When rock-salt TiN (Fm-3m) is calculated with DFT (PBE), the cell volume per atom is 9.6 A^3/atom. In experiments on it, the volume is 9.51 Å³/atom (diffraction).

We ran MACE-MPA-0 (machine-learned potential) on orthorhombic BiSbO2S2 (#65) and found that its softest optical mode frequency at q = 0 (negative if unstable) is -50.22 cm⁻¹.

We ran DFT (PBE) on rhombohedral Be3MnAu3Li (#146) and found that its density of electronic states g(E) within roughly 0.4 eV on either side of the Fermi level is 0.268 states/eV per atom and its maximum local spin moment is 3.515 μ_B.

When Ni (Fm-3m) (no spin) is calculated with DFT (PBEsol), the unit-cell parameter a is 3.460 Å, the density is 9.413 g/cm3 and the ⟨d_NN⟩ is 2.446 Å. In experiments on Ni (face-centered cubic, Fm-3m), a = 3.524 Å (300 K). In experiments on Ni (fcc, Fm-3m), the density is 8.8 g/cm³ (298 K).